First-principles data

crystal & symmetry & case & experiment & functional & remark & result \\
\hline
GaBN$_2$ & P$\bar{6}$m2 & - & - & PBEsol+D3+SOC & - & theoretical smallest direct gap 1.905 eV \\
CdZn$_5$Se$_4$Te$_2$ & P31m & ε$_{biax}$ = -0.8% in the (0001) plane & - & PBEsol & - & theoretical smallest direct gap 0.882 eV \\
double perovskite Sr$_2$AlNbO$_6$ & - & - & - & LDA & - & theoretical smallest direct gap 3.146 eV \\
C$_6$H$_{16}$Al$_2$Cl$_4$N$_2$ & P$\bar{1}$ & at a pressure of 1.5 GPa & - & DSH & - & theoretical smallest direct gap 9.444 eV \\
Al5InN6 & P2/m & - & - & WC & - & theoretical smallest direct gap 3.533 eV \\
KYIn2Cl6 & R3 & - & - & PBEsol & - & theoretical smallest direct gap 3.724 eV \\
RbAlBiH & P3m1 & - & - & HSE06 & - & theoretical smallest direct gap 1.220 eV \\
MgCdHg$_2$Te$_4$ & P3m1 & - & - & PBEsol & doubtful: the gap is so narrow that the bands may be crossed or inverted & theoretical smallest direct gap 0.034 eV \\
Cs$_2$CaCd$_2$Te$_4$ & C2/m & - & - & SOGGA11-X & - & theoretical smallest direct gap 3.735 eV \\
HfSn4Se10 & P-3m1 & +0.5% biaxial strain in the (0001) plane & - & HSE06@PBE & - & theoretical smallest direct gap 1.612 eV \\
MgCdC$_2$N$_4$ & R$\bar{3}$m & lattice fixed to that of MgZnC$_2$N$_4$ & - & WC & - & theoretical smallest direct gap 3.006 eV \\
hexagonal Na$_2$CO$_3$ & - & under biaxial strain of -1.5% in the (0001) plane, other dimensions fixed & - & HSE06 & - & theoretical smallest direct gap 5.037 eV; strain energy 2.871 meV/atom; mean in-plane stress (negative in compression) -2.569 GPa \\
Rb$_2$Pb$_2$AsP & R3m & - & - & r²SCAN+rVV10 & - & theoretical smallest direct gap 0.777 eV \\
B$_2$PAs & I$\bar{4}$2d & - & - & PBEsol+D3(BJ) & - & theoretical smallest direct gap 1.373 eV \\
Zn$_3$V$_2$O$_8$ & R$\bar{3}$m & under biaxial strain of +2% in the (0001) plane, other dimensions fixed & unstrained Zn3V2O8 (Cmce): band gap 2.96 eV (powder, UV-vis absorption edge with integrating sphere) & r²SCAN & - & theoretical smallest direct gap 3.206 eV \\
Cs2CaZn2S4 & C2/m & -1% uniaxial strain along [010] & - & HSE06 & - & theoretical smallest direct gap 3.581 eV; strain energy 0.514 meV/atom; axial stress under uniaxial loading (tensile positive) -0.613 GPa \\
TlPbIBr$_2$ & Cmc2$_1$ & - & - & AM05 & - & theoretical smallest direct gap 2.416 eV \\
SnTiO$_3$ & I4/m & - & - & TPSS & - & theoretical smallest direct gap 1.287 eV \\
BaSn3S4 & Cmmm & on the lattice of BaPb3S4 & - & PBEsol & doubtful: the gap is so narrow that the bands may be crossed or inverted & theoretical smallest direct gap 0.037 eV \\
KAlSiO$_4$ & I$\bar{4}$ & - & - & mBJ & - & theoretical smallest direct gap 7.869 eV \\
Cs$_2$YScSe$_4$ & P$\bar{3}$m1 & - & - & LDA & - & theoretical smallest direct gap 1.977 eV \\
Cu$_4$HfZrSe$_6$ & Pm & uniaxial [010] strain of -0.8% & - & HSE06+D3(BJ) & - & theoretical smallest direct gap 1.073 eV \\
ZnB2SiO6 & R-3, No. 148 & - & - & DD-r²SCANH & - & theoretical smallest direct gap 8.953 eV \\
Ti$_3$PtS$_8$ & R$\bar{3}$m & ε$_{biax}$ = +1.5% in the (0001) plane & - & evGW@r²SCAN & - & theoretical smallest direct gap 1.379 eV \\